DFT results

Ba₂LaCu₅S₆ in C2/m, point defect Cl(S) (3-fold site), sublattice concentration 1/12 | AM05 | computed largest eigenvalue gap in the neighborhood of the Fermi level: 0.902 eV | computed E_gap (HOMO-LUMO): 0.000 eV
MgCu₂SiSe₄ in Pmn2₁, point defect Pd(Cu), sublattice concentration 1/8 | RS-DDH (remark: doubtful) | computed largest eigenvalue gap in the neighborhood of the Fermi level: 1.056 eV
Mg₂Zn₆S₇Se in P3m1 | TM | computed largest eigenvalue gap in the neighborhood of the Fermi level: 1.853 eV | computed E_gap (HOMO-LUMO): 1.853 eV
HfZr3O8 in C222 | DFT (PBEsol) | computed largest eigenvalue gap in the neighborhood of the Fermi level: 3.976 eV | computed E_gap (HOMO-LUMO): 3.976 eV
Al₈PAs₃Sb₄ in Pm, point defect Zn(Al) (site 7 of 8), sublattice concentration 1/16 | hybrid DFT (HSE06) | computed largest eigenvalue gap in the neighborhood of the Fermi level: 0.945 eV | computed E_gap (HOMO-LUMO): 0.000 eV
scheelite-type BaWO4 in I41/a, Ce substituting for Ba, 1 in 4 | TASK | computed largest eigenvalue gap in the neighborhood of the Fermi level: 4.397 eV | computed E_gap (HOMO-LUMO): 0.000 eV
Ca₅ZnO₆ in C2/m, point defect Bi(Ca) (site 3 of 3), sublattice concentration 1/20 | MS1 | computed largest eigenvalue gap in the neighborhood of the Fermi level: 3.030 eV | computed E_gap (HOMO-LUMO): 0.000 eV
SnGe2N4 in I-42d, neutral N vacancy, 28-atom cell | hybrid DFT (HSE06) | computed largest eigenvalue gap in the neighborhood of the Fermi level: 0.930 eV | computed E_gap (HOMO-LUMO): 0.636 eV | M_tot per cell: 1 μ_B | maximum spin magnetic moment on a single atom: 0.098 μ_B
RbLi₂SbSe₄ in I-42m | hybrid DFT (HSE06) | computed largest eigenvalue gap in the neighborhood of the Fermi level: 2.319 eV | computed E_gap (HOMO-LUMO): 2.319 eV
Zn4S3Te in P-4m2 | hybrid DFT (HSE06) | computed largest eigenvalue gap in the neighborhood of the Fermi level: 2.126 eV | computed E_gap (HOMO-LUMO): 2.126 eV
ε-In₂S₃, point defect Y(In), Y doping level: 6.25% | hybrid DFT (HSE06) | computed largest eigenvalue gap in the neighborhood of the Fermi level: 1.627 eV | computed E_gap (HOMO-LUMO): 1.627 eV; vs observed: undoped In2S3 (I41/amd): band gap = 2.12 eV (powder, optical characterisation)
Bi₃InSb₂Te₉, point defect Sn(Sb) (site 2 of 2) in a sheet, sublattice concentration 1/4 | hybrid DFT (HSE06) | computed largest eigenvalue gap in the neighborhood of the Fermi level: 0.710 eV | computed E_gap (HOMO-LUMO): 0.000 eV